{"compound": "MoV4Ta", "space_group": "Cmmm, #65", "method": "HISS", "volume [Å3/atom]": 14.2}
{"compound": "TaLaSrBaO6", "space_group": "Cm, #8", "system": "+1.5% uniaxial strain parallel to [001]", "method": "MACE-MPA-0 (machine-learned potential)", "volume [Å3/atom]": 16.2}
{"compound": "Zn2Cd4Se3Te3", "space_group": "Cm", "method": "DFT (r2SCAN)", "volume [Å3/atom]": 29.7}
{"compound": "Mg4NiGdGe2", "space_group": "R-3m, #166", "method": "MACE-MPA-0 (machine-learned potential)", "volume [Å3/atom]": 22.2}
{"compound": "ordered Hf0.25Zr0.75P", "space_group": "P-6m2, #187", "system": "ordered P-6m2 structure with 20% unlike-atom pairs", "method": "PET-OMat-S (machine-learned potential)", "volume [Å3/atom]": 18.5}
{"compound": "C6H6BrN", "space_group": "P21/m", "system": "at 1.5 GPa", "lab value": "C6H6BrN (P21/m) at ambient pressure: volume = 11.43 Å³/atom (120 K, diffraction)", "method": "rVV10", "volume [Å3/atom]": 10.0}
{"compound": "GaScGe", "space_group": "Cmcm, #63", "method": "DFT (PBEsol)", "volume [Å3/atom]": 17.7}
{"compound": "Al5Ni2Ti", "space_group": "I4/mmm, #139", "method": "BLYP", "volume [Å3/atom]": 14.6}